Computed values

GaN:Si with compensating cation vacancies, layered hexagonal with the layers fixed flat, cation-site fractions 18.8% Si and 6.25% vacant (stress-free, one quasi-random Ga36Si9N48 cell) was studied in DFT (LDA) (remark: not checked against measurements), where its a equals 3.218 Å and its lattice constant c equals 4.622 Å.
Sc-doped wurtzite AlN with Sc on 27.1% of cation sites ((0001) film at -1% biaxial strain, one quasi-random Al35Sc13N48 cell) was studied in r²SCAN+rVV10 (remark: not checked against measurements), where its a equals 3.196 Å and its lattice constant c equals 5.059 Å.
Within DFT (r2SCAN), AlZr₃N in Cmcm, No. 63 (axes a < c < b) is found to have a lattice constant a of 3.370 Å, a b-axis length of 11.546 Å and a lattice parameter c of 8.992 Å. In experiments on AlZr3N (Cmcm), a = 3.369, b = 11.498, c = 8.982 Å (single crystal, single-crystal X-ray diffraction, on the paper's own axes).
Within DFT (PBEsol), Pt₂Mo in Immm, No. 71 (axes a < b < c) (remark: the lattice has imaginary phonons at 295 K in one or more functionals) is found to have a lattice constant a of 2.746 Å, a b-axis length of 3.932 Å and a lattice parameter c of 8.263 Å. Experimentally, it has a = 2.748, b = 3.915, c = 8.238 Å (diffraction, on the paper's own axes).
Within DFT (r2SCAN), LaGaBi2 in P6/mmm (remark: without dispersion, so weakly bound layers or chains may lie too far apart) is found to have a lattice constant a of 13.711 Å and a lattice parameter c of 4.383 Å. When it is measured, a = 13.548, c = 4.394 Å (295 K, diffraction).
Within DFT (LDA), wz-GaN:Zn,Hf with 4.17% Zn and 4.17% Hf as percentages of all cation sites (stress-free, one quasi-random Ga44Zn2Hf2N48 cell) (remark: not checked against measurements) is found to have an a of 3.171 Å and a lattice constant c of 5.153 Å.
polar orthorhombic (Pca21) ZrO2 with Ca on 3.12% of the cation sites and Mo on 3.12% of the cation sites (stress-free, one quasi-random Zr30CaMoO64 cell) was studied in r²SCAN+rVV10 (remark: not checked against measurements), where its a equals 5.277 Å, its b-axis length equals 5.064 Å and its lattice constant c equals 5.089 Å.
polar orthorhombic (space group No. 29) Hf₀.₅Zr₀.₅O₂ co-substituted with Y (6.25% of cation sites) and Gd (6.25% of cation sites) plus compensating O-site vacancies (3.12% of O sites) (stress-free, one quasi-random Hf14Zr14Y2Gd2O62 cell) was studied in hybrid DFT (HSE06) (remark: not checked against measurements), where its a equals 5.272 Å, its b-axis length equals 5.088 Å and its lattice constant c equals 5.138 Å.
Within RPBE, Hg₂Ca in P6/mmm, No. 191 is found to have a lattice constant a of 5.083 Å and a lattice parameter c of 3.731 Å. Measurements on it find a = 4.887, c = 3.573 Å (cell quoted from ICSD entry 58901).
Within DFT (LDA), r-TiO₂ (rutile phase) ((100) film clamped to the lattice of MoO2, space group C2, the ideal rutile cell's axes) (remark: not checked against measurements; one mode may be slightly unstable) is found to have a lattice constant a of 4.497 Å, a cell length b of 4.814 Å, a lattice parameter c of 2.758 Å and a cell volume per formula unit of 29.85 Å3.
wz-AlN:Li,V with 4.17% Li and 4.17% V as percentages of all cation sites (stress-free, one quasi-random Al44Li2V2N48 cell) was studied in DFT (LDA) (remark: not checked against measurements), where its a equals 3.099 Å and its lattice constant c equals 4.936 Å.
MgO with the sodium chloride structure ((001) film clamped to the lattice of TiN, space group I4/mmm, pseudocubic axes a ≤ b) was studied in DFT (LDA) (remark: not checked against measurements; functionals give different space groups), where its lattice constant a equals 4.174 Å, its cell length b equals 4.174 Å, its lattice parameter c equals 4.155 Å and its cell volume per formula unit equals 18.09 Å3.